{"formula": "ScAl₃O₆", "sg": "R3", "case": "uniaxial strain ε = +2.4% along [0001]", "xc": "MACE-MPA-0 (machine-learned potential)", "cell volume per atom [Å3/atom]": 9.6}
{"formula": "ordered MgSe₀.₅Te₀.₅", "sg": "R3m", "xc": "PBEsol", "cell volume per atom [Å3/atom]": 29.6}
{"formula": "hcp Pd", "sg": "P63/mmc", "observed": "Pd (Fm-3m): volume 14.75 Å³/atom (diffraction)", "xc": "PET-OMAD-S (machine-learned potential)", "cell volume per atom [Å3/atom]": 14.6}
{"formula": "BaLaGaO₄", "sg": "I4mm", "case": "uniaxial strain ε = -1.5% along [001]", "observed": "unstrained BaLaGaO4 (P212121): volume 15.42 Å³/atom (diffraction)", "xc": "PBE", "cell volume per atom [Å3/atom]": 14.6}
{"formula": "YIn₄N₅", "sg": "I4/mmm", "xc": "PET-OMat-S (machine-learned potential)", "cell volume per atom [Å3/atom]": 13.5}
{"formula": "Lu₂GaScO₆", "sg": "P6̄m2", "xc": "LDA", "cell volume per atom [Å3/atom]": 12.1}
{"formula": "hcp Sn", "sg": "P63/mmc", "observed": "Sn (I41/amd): volume 27.05 Å³/atom (diffraction)", "xc": "r2SCAN", "cell volume per atom [Å3/atom]": 26.8}
{"formula": "GaAlNP", "sg": "Pmm2", "case": "biaxial ε∥ = +2%, (001) plane", "xc": "SevenNet-l3i5 (machine-learned potential)", "cell volume per atom [Å3/atom]": 15.4}